Calculated properties

[DFT (r2SCAN)] beta-Li3TaO4 [C2/c]: mean atomic volume = 9.3 Å³ per atom; vs measured: volume 9.39 Å³/atom (diffraction)
[DFT (r2SCAN)] PrAgAl3 [I4mm]: mean atomic volume = 20.6 Å³ per atom
[DFT (r2SCAN)] ZnNH [P213]: mean atomic volume = 11.6 Å³ per atom
[DFT (r2SCAN)] tetragonal La1 Mn2 Si2 [I4/mmm]: mean atomic volume = 18.5 Å³ per atom; vs measured: volume 18.03 Å³/atom (diffraction)
[DFT (r2SCAN)] LaNiSb2 [P4/nmm]: mean atomic volume = 24.6 Å³ per atom
[r2SCAN+rVV10] trigonal Ge1 Se1 Sn2 Te2 [P3m1]: mean atomic volume = 28.8 Å³ per atom
[r2SCAN+rVV10] Ce7N8Te2 [C2/m]: mean atomic volume = 18.9 Å³ per atom
[r2SCAN+rVV10] tetragonal O7 Ta2 Ti1 [I-4m2]: mean atomic volume = 13.0 Å³ per atom
[DFT (r2SCAN)] orthorhombic Ge5 Np3 Si2 [Cmmm]: mean atomic volume = 20.1 Å³ per atom
[DFT (PBEsol)] orthorhombic F1 In1 O1 [Fddd]: mean atomic volume = 13.3 Å³ per atom; vs measured: volume 12.48 Å³/atom (diffraction)
[r2SCAN+rVV10] trigonal Hf2 Se1 [P-3m1]: mean atomic volume = 20.7 Å³ per atom
[r2SCAN+rVV10] trigonal Eu1 Mg2 Sb2 [P-3m1]: mean atomic volume = 29.1 Å³ per atom; vs measured: volume 29.49 Å³/atom (diffraction)
[DFT (r2SCAN)] orthorhombic Co1 Mo1 P1 [Pnma]: mean atomic volume = 11.9 Å³ per atom
[DFT (r2SCAN)] tetragonal Ga1 Sb1 Zr1 [P4/nmm]: mean atomic volume = 21.8 Å³ per atom
[r2SCAN+rVV10] tetragonal In5 Nb2 [P4/mbm], no spin: mean atomic volume = 21.4 Å³ per atom
[r2SCAN+rVV10] Tl2Cd3Br8 [R-3m]: mean atomic volume = 33.3 Å³ per atom
[DFT (r2SCAN)] hexagonal Gd1 Pd1 Sc1 [P-62m]: mean atomic volume = 23.4 Å³ per atom
[BEEF-vdW] tetragonal Al8 Cu4 Zr1 [I4/mmm]: mean atomic volume = 14.9 Å³ per atom
[r2SCAN+rVV10] trigonal Ge2 O6 Pb1 [P-31m]: mean atomic volume = 10.7 Å³ per atom
[DFT (r2SCAN)] MoReSi3 [P4/nmm]: mean atomic volume = 13.3 Å³ per atom
[r2SCAN+rVV10] rhombohedral Ba1 Ca1 Te2 [R-3m]: mean atomic volume = 37.3 Å³ per atom
[DFT (PBE)] trigonal Cu4 Rb1 S4 [P-3m1]: mean atomic volume = 19.0 Å³ per atom
[r2SCAN+U] LiCrSi2O6 pyroxene [C2/c]: mean atomic volume = 10.2 Å³ per atom; vs measured: volume 10.15 Å³/atom (335 K, diffraction)
[r2SCAN+rVV10] orthorhombic Ni1 Se2 [Pnnm]: mean atomic volume = 17.9 Å³ per atom; vs measured: Ni1 Se2 (Pa-3): volume 17.65 Å³/atom (diffraction)